How well do first-principles methods describe Gd3GaO6 (Cmc21)?

Thermal expansion at 300 K. Measurements give 9.76 10⁻⁶/K (polycrystal, 298 to 1273 K, high-temperature X-ray diffraction). Calculations give 8.2 10⁻⁶/K with r2SCAN and 8.6 10⁻⁶/K with r2SCAN, quasi-harmonic to first order.

Lattice thermal conductivity at 300 K. Measurements give 3.2 W/(m K) (thermal conductivity, polycrystal, 98% dense, 295 K, laser flash). Calculations give 5 W/(m K) with r2SCAN.

Volume. Measurements give 13.90 Å³/atom (293 K, diffraction) and 13.89 Å³/atom (diffraction). Calculations give 14.16 Å³/atom with PBE, 13.88 Å³/atom with HSE06, 13.85 Å³/atom with the learned potential PET-OMATPES, at its own relaxed structure and not DFT's, 13.86 Å³/atom with r2SCAN, 14.26 Å³/atom with PBE+U and 13.72 Å³/atom with r2SCAN+rVV10.